DFT (PBEsol) gives ordered IrSi0.25Ge0.75 (space group Pm) a volume of 15.1 Å³/atom.
DFT (PBEsol) predicts that BeCd3S2Se2 (space group P3m1) has a lattice constant a of 4.027 Å, a lattice constant c of 13.45 Å, a density of 4.994 g/cm³, a mean distance to the nearest neighbour of 2.405 Å, a shortest distance from S to its first shell of neighbours of 2.072 Å and a longest distance from S to its first shell of neighbours of 2.511 Å.
DFT (PBE) predicts that Cu2KNbSe4 (space group Ama2) (-2.4% biaxial strain in the (001) plane) (remark: doubtful) has a mean electron mass of 1.88 m_e.
B3LYP predicts that rutile HfO2 has a computed smallest direct gap of 5.834 eV. When HfO2 (monoclinic, P21/c) is measured, the smallest direct gap is 5.61 eV (powder, 300 K, diffuse reflectance).